compound	space group	case	method	remark	result	experiment
defect chalcopyrite CdAl₂Te₄	-	point defect Teᵢ	r2SCAN+rVV10 with HSE06 band edges	further charges may be stable	emission linewidth at 300 K for electron capture by the +1 charge state 0.34 eV	-
cubic La2O3	Ia-3	-	r²SCAN	-	volume per atom 18 Å^3/atom	volume = 18.62 Å³/atom (diffraction)
AlGaP (36.9% Al)	F-43m, cubic	random substitutional alloy	r²SCAN	-	volume per atom 20 Å^3/atom	-
In2V0.125Ti0.875O5	Pnma	random alloy	HSE	-	computed band gap 2.3 eV	-
Y4C7	P21/c	(010) surface, ending in Y over C	r²SCAN	-	work function Φ 2.9 eV	-
alpha-BaZn2As2	Pnma	K on Ba's site	HSE	-	trap level E_t − E_v (0/−) 0.00 eV; trap depth E_c − E_t (0/−) 0.78 eV	-
3C-SiC	F-43m, cubic	point defect F_C	DD-RSH-CAM	further charges may be stable	emission linewidth at 300 K for electron capture by the +3 charge state 0.29 eV	-
Pd₃PtS₄(101)	P4₂/m, tetragonal	top layer Pd, then 2 S, from the bulk band edges	r²SCAN	-	ionization potential 5.6 eV	-